Task: estimate the r2SCAN+D3(BJ) result for ordered WS1.5Se0.5 (P21/m, monoclinic).
Answer: average volume per atom 18.7 Å³/atom

Q: What does r²SCAN give for Ti(Bi) in LaIn2BiTe4 (P2/m, monoclinic) (1 in 4)?
A: The a-axis lattice constant is 7.866 angstrom, the unit cell dimension b is 4.551 angstrom, the c-axis lattice parameter is 8.291 angstrom, the mean dopant-site bond length (CN = 6) is 2.933 angstrom and the relative change in volume per atom is -1.980 %.

Task: estimate the PBEsol result for ordered Cd0.25Zn0.75S0.75Te0.25 (010) (Cm, monoclinic) (4.0 Å film).
Answer: calculated bandgap 2.79 eV

Task: estimate the HSE06 result for Ta3Mo5 (I4mm, tetragonal) (remark: doubtful: it includes the strain energy of another functional's geometry).
Answer: formation enthalpy -0.14 eV atom⁻¹

Q: What does r²SCAN give for Y2NiGe (010) (P21/m, monoclinic) (6.1 Å film)?
A: The electronic DOS in a window of about ±0.2 eV centered on the Fermi energy is 0.532 states/eV per atom.

Task: estimate the PBEsol result for a (001)-oriented film of FeCoNi (about 11 Å thick (on the ordered crystal's own axes), with Cu for the outermost Fe).
Answer: vacuum work function 4.50 eV

Task: estimate the SG4 result for LuB2C (Pbam).
Answer: electronic DOS in a window of about ±0.4 eV centered on the Fermi energy 0.187 states/eV per atom

Task: estimate the vdW-DF-C09 result for a neutral O vacancy (site 2 of 2) in HCrO2 (Cc) (32-atom cell).
Answer: calculated largest energy gap near the Fermi level 0.777 eV and calculated energy gap between occupied and unoccupied states 0.777 eV
As measured, HCrO2 (phase not stated) has an optical gap of 3.0 eV (n-type inner layer of passive film on Cr, pH 8.5 buffer, photocurrent spectroscopy).

Q: What does optB86b-vdW give for MgTaIr2 (P4/mmm, tetragonal) (remark: doubtful: it includes the strain energy of another functional's geometry)?
A: The formation enthalpy is -0.56 eV atom⁻¹.

Q: What does r2SCAN+rVV10 give for SnS (Amm2, orthorhombic)?
A: The a-axis lattice constant is 3.912 angstrom, the unit cell dimension b is 9.407 angstrom and the c-axis lattice parameter is 8.351 angstrom.

Q: What does PET-OMAD-S (machine-learned potential) give for the (100) surface of AgSbS2 (Pnma) (6.2 Å film)?
A: The γ_surf is 0.35 J/m².

Q: What does PBEsol give for Sr2Au (Pnnm, orthorhombic)?
A: The Debye temperature from elastic constants is 135.2 K.

Task: estimate the PET-OMat-S (machine-learned potential) result for a neutral As vacancy (next to 4 Al) in GaAl3PAs3 (Pmm2) (32-atom cell, from the pure elements).
Answer: defect formation energy 3.63 eV

Task: estimate the SG4 result for the (100) surface of TiCuSb (I4/mmm) (11.6 Å film).
Answer: vacuum work function 4.28 eV

Q: What does HSE06 give for P substituting for O (site 1 of 5) in Sr4Ti4O11 (Pmm2) (1 in 22) (remark: doubtful: it includes the strain energy of another functional's geometry)?
A: The substitution energy is 5.30 eV.

Task: estimate the HSE06 result for As(Sb) in TiCu2Sb (P4/mmm, tetragonal) (1 in 8).
Answer: electronic DOS in a window of about ±0.4 eV centered on the Fermi energy 0.349 states/eV per atom

Q: What does HSEsol give for UHg2 (11-20) (P6/mmm, hexagonal) (10.1 Å film) (remark: doubtful: it includes the strain energy of another functional's geometry)?
A: The γ_surf is 1.05 J/m².

Q: What does PBEsol give for Cu2ZrS3 (C2/m, monoclinic)?
A: The electron effective mass is 0.79 m_0.

Task: estimate the r2SCAN+rVV10 result for Ge2TeSe4S2 (Cm, monoclinic).
Answer: average volume per atom 23.7 Å³/atom

Q: What does optB86b-vdW+U give for NiO (R-3m, rhombohedral)?
A: The calculated largest energy gap near the Fermi level is 3.165 eV and the calculated energy gap between occupied and unoccupied states is 3.165 eV.
In the lab, NiO (R-3m) shows a band gap of 3.5 eV (4 K, optical reflectivity).

Task: estimate the HSE06 result for v(O)^{0} (site 2 of 4) in CaNbSi2O7 (C2, monoclinic) (33-atom cell).
Answer: electronic DOS in a window of about ±0.4 eV centered on the Fermi energy 0.192 states/eV per atom

Q: What does MACE-MPA-0 (machine-learned potential) give for HfTa2AlC2 (P63/mmc)?
A: The arithmetic mean of the Voigt and Reuss shear moduli is 141.5 GPa, the VRH-averaged elastic modulus E is 351.6 GPa, the C11 is 420.4 GPa, the C12 is 138.5 GPa, the C13 is 137.7 GPa and the C33 is 382.7 GPa.

Task: estimate the PBEsol result for BaSi (010) (Pnma, orthorhombic) (6.1 Å film).
Answer: γ_surf 0.68 J/m²

Q: What does BEEF-vdW give for Zr3C2O (010) (C2/m, monoclinic) (4.9 Å film)?
A: The vacuum work function is 3.21 eV.

Task: estimate the HSE06 result for the (100) surface of InPd4Sb3 (Imm2) (8.1 Å film).
Answer: vacuum work function 4.66 eV

Q: What does HSE06 give for Ge(In) (site 1 of 4) in In4Ga3Sb7 (Cm, monoclinic) (1 in 12) (remark: doubtful)?
A: The substitution energy is 1.11 eV.

Task: estimate the LDA result for Sn(Bi) (site 2 of 2) in ScBi2InO6 (R3, rhombohedral) (1 in 8).
Answer: calculated largest energy gap near the Fermi level 1.289 eV and calculated energy gap between occupied and unoccupied states 0.316 eV

Task: estimate the TM result for W(Nb) in ordered Ta2.5Nb0.5Rh (P-4m2, tetragonal) (1 in 4) (remark: doubtful: it includes the strain energy of another functional's geometry).
Answer: substitution energy 0.49 eV

Q: What does r2SCAN+rVV10 give for v(Fe)^{0} (4-fold site) in Fe5Al3B2 (P4/mbm, tetragonal) (40-atom cell, from the pure elements) (remark: doubtful)?
A: The defect formation energy is 0.96 eV.

Task: estimate the r²SCAN result for the (100) surface of Sc2CoSi2 (P4/mbm) (9.1 Å film).
Answer: mean nearest-neighbour (NN) spacing 2.437 angstrom, distance between the top and bottom atomic planes of the slab 8.127 angstrom and separation of the closest pair of atoms 2.208 angstrom

Q: What does r2SCAN+rVV10 give for Ni2Zr3Ge4 (010) (C2/m, monoclinic) (8.0 Å film) (remark: doubtful: it includes the strain energy of another functional's geometry)?
A: The γ_surf is 1.83 J/m².

Q: What does r²SCAN give for v(Pt)^{0} in TiPtNiZn (I-4m2, tetragonal) (32-atom cell, from the pure elements)?
A: The defect formation energy is 3.05 eV.